Simulation summary

Formula  Space group  Functional  Remark  Result  expt.
Na₃Y₄AgSe₂S₆  No. 166  HSE06 hybrid DFT  -  calculated minimum direct energy gap 3.06 eV; calculated electronic band gap Eg with SOC included 2.86 eV  -
YMnFeO4  P21/c  HSE06 hybrid DFT  -  calculated minimum direct energy gap 2.21 eV; volumetric mass density 4.90 g/cm3; ΔE vs. competing phases 6 meV per atom  -
BaO₃  No. 113  HSE06 hybrid DFT  -  calculated minimum direct energy gap 4.33 eV; calculated electronic band gap Eg with SOC included 4.28 eV  -
InAlSb2  P-4m2  HSE06 hybrid DFT  -  calculated minimum direct energy gap 1.27 eV  -
KHg₂AlS₄  No. 121  HSE06 hybrid DFT  -  calculated minimum direct energy gap 1.00 eV; calculated electronic band gap Eg with SOC included 0.86 eV  -
Ba2SrZrW2O5N4  Cc  HSE06 hybrid DFT  -  calculated minimum direct energy gap 3.26 eV; calculated electronic band gap Eg with SOC included 1.86 eV  -
Cs3SbS4  Pnma  HSE06 hybrid DFT  -  calculated minimum direct energy gap 3.41 eV; calculated electronic band gap Eg with SOC included 3.41 eV  -
Cs₃SbO₄  No. 62  HSE06 hybrid DFT  -  calculated minimum direct energy gap 4.57 eV  -
gamma-sodium molybdate  -  HSE06 hybrid DFT  -  calculated minimum direct energy gap 5.69 eV; calculated electronic band gap Eg with SOC included 5.66 eV  Na2MoO4 (Fd-3m): optical gap = 4.57 eV (absorption edge from [F(R)hv]^2 plot, UV-Vis diffuse reflectance)
NdAlO3  R-3c  HSE06 hybrid DFT  4f levels left out  calculated minimum direct energy gap 5.79 eV  -
Na₃ScGe₂Se₆  No. 149  HSE06 hybrid DFT  -  calculated minimum direct energy gap 2.69 eV; calculated electronic band gap Eg with SOC included 2.65 eV  -
Mg₁₀Al₃O₄(NH)₂(CN₂)₈F  No. 160  HSE06 hybrid DFT  -  calculated minimum direct energy gap 1.70 eV  -
MgZnO2  I41/amd  HSE06 hybrid DFT  -  calculated minimum direct energy gap 4.88 eV; volumetric mass density 5.31 g/cm3; ΔE vs. competing phases 61 meV per atom  MgZnO2 (alloy, P63mc): band gap = 4.5 eV (film)
LiAlGe₂Se₄  No. 14  HSE06 hybrid DFT  -  calculated minimum direct energy gap 2.45 eV; calculated electronic band gap Eg with SOC included 2.30 eV  -
rubidium auride  No. 221  HSE06 hybrid DFT  -  calculated minimum direct energy gap 1.62 eV  -
pyrochlore thallium niobate  -  HSE06 hybrid DFT  -  calculated minimum direct energy gap 2.01 eV; calculated electronic band gap Eg with SOC included 0.95 eV  -
AlAsS₄  No. 112  HSE06 hybrid DFT  -  calculated minimum direct energy gap 3.40 eV; calculated electronic band gap Eg with SOC included 3.26 eV  -
tetrafluoroethylene  No. 14  HSE06 hybrid DFT  -  calculated minimum direct energy gap 6.42 eV  -
BaAgPO₄  No. 14  HSE06 hybrid DFT  -  calculated minimum direct energy gap 4.40 eV  -
ordered Zn₂Ga₀.₅Al₂.₅S₆  No. 1  r2SCAN meta-GGA  -  calculated minimum direct energy gap 3.42 eV; calculated electronic band gap Eg with SOC included 3.33 eV  -
CsGaSe2-mC64  C2/c  HSE06 hybrid DFT  -  calculated minimum direct energy gap 2.98 eV; calculated electronic band gap Eg with SOC included 2.91 eV  -
Ruddlesden-Popper strontium orthotitanate  -  HSE06 hybrid DFT  -  calculated minimum direct energy gap 3.76 eV; calculated electronic band gap Eg with SOC included 3.57 eV; volumetric mass density 5.05 g/cm3; ΔE vs. competing phases -11 meV per atom  band gap = 3.52 eV (powder, 295 K, diffuse reflectance), density = 4.7 g/cm³
LuPuO₄  No. 141  HSE06 hybrid DFT  -  calculated minimum direct energy gap 1.66 eV  -
ZnIr₂S₄  No. 12  HSE06 hybrid DFT  -  calculated minimum direct energy gap 1.31 eV; calculated electronic band gap Eg with SOC included 1.34 eV  -
Ca₄PdO₆  No. 167  HSE06 hybrid DFT  -  calculated minimum direct energy gap 3.59 eV  -
ordered FeGa₂.₅Al₀.₅  No. 12  HSE06 hybrid DFT  -  calculated minimum direct energy gap 1.49 eV  -
Ti₂TaNb₂O₇(PO₄)₃  No. 13  HSE06 hybrid DFT  -  calculated minimum direct energy gap 4.11 eV  -
potassium disilicate  No. 56  HSE06 hybrid DFT  -  calculated minimum direct energy gap 6.29 eV  -
hafnium nitride chloride  No. 166  HSE06 hybrid DFT  -  calculated minimum direct energy gap 3.64 eV  smallest direct gap = 4.0 eV (powder, optical spectroscopy)
ZrTe₃O₈  No. 206  HSE06 hybrid DFT  -  calculated minimum direct energy gap 5.17 eV; volumetric mass density 5.30 g/cm3; ΔE vs. competing phases -16 meV per atom  -
AlSi₂S  No. 164  HSE06 hybrid DFT  -  calculated minimum direct energy gap 1.91 eV; volumetric mass density 2.14 g/cm3; ΔE vs. competing phases 10 meV per atom  -
KBiO2  C2/c  HSE06 hybrid DFT  -  calculated minimum direct energy gap 2.87 eV; calculated electronic band gap Eg with SOC included 2.83 eV; volumetric mass density 5.90 g/cm3; ΔE vs. competing phases -37 meV per atom  -